compound, space group, system, functional, remark, result, lab value
CPbSi8, R3m, -, DFT-PBEsol, -, lowest optical phonon at the zone centre (negative if imaginary) 35.54 cm⁻¹, -
CaTl2Se2O8, R-3m, -, SevenNet-0 (machine-learned potential), -, lowest optical phonon at the zone centre (negative if imaginary) -53.21 cm⁻¹, -
O3Sc2, C2/m, -, DFT-PBEsol, -, lowest optical phonon at the zone centre (negative if imaginary) 100.4 cm⁻¹; mean electronic relative permittivity 4.692; long-wavelength refractive index (mean over directions) 2.166, "O3Sc2 (Ia-3): electronic permittivity 4 (square of refractive index), refractive index 1.9943 (single crystal, at 589.3 nm, small-prism refractometry)"
Li4N2Ni, Immm, -, DFT-PBEsol, not the ground state, lowest optical phonon at the zone centre (negative if imaginary) 172.0 cm⁻¹, -
Mg6O8Ti, Fm-3m, "+2% uniaxial strain along [001], other dimensions held", rigid-ion Morse (force field), -, lowest optical phonon at the zone centre (negative if imaginary) 145.0 cm⁻¹, -
Cr6IrRh, Pm-3, -, PET-OMat-S (machine-learned potential), -, lowest optical phonon at the zone centre (negative if imaginary) 111.8 cm⁻¹, -
Al4Ba, I4/mmm, -0.75% biaxial strain in the (001) plane, DFT (r2SCAN), -, lowest optical phonon at the zone centre (negative if imaginary) 82.89 cm⁻¹, -
AuNiPd2Sn2, P3m1, -, PET-OMat-S (machine-learned potential), -, lowest optical phonon at the zone centre (negative if imaginary) 47.39 cm⁻¹, -
Ag2As4Mg2Sr3, P-3m1, -, PET-OMat-S+D3(BJ) (machine-learned potential), -, lowest optical phonon at the zone centre (negative if imaginary) 49.92 cm⁻¹, -
ordered Ta0.5Nb0.5Zn3, P4/mmm, -, hybrid DFT (HSE06), -, lowest optical phonon at the zone centre (negative if imaginary) 118.8 cm⁻¹, -
AgGe2P3, Cc, -, PET-MAD-S 1.6 (machine-learned potential), -, lowest optical phonon at the zone centre (negative if imaginary) 42.92 cm⁻¹, -
Ir6TiV, P-6m2, -, DFT-PBEsol, -, lowest optical phonon at the zone centre (negative if imaginary) 94.80 cm⁻¹, -